DFT results

crystal  symmetry  case  functional  remark  highest optical phonon frequency at Γ [cm⁻¹]  expt.
boron nitride  Fmm2  under uniaxial strain of -2.4% in the [100] direction  rev-vdW-DF2  without LO-TO splitting  1409  unstrained BN (hexagonal, P63/mmc): highest zone-centre phonon = 1370 cm⁻¹ (Lorentz oscillator parameters from literature infrared data)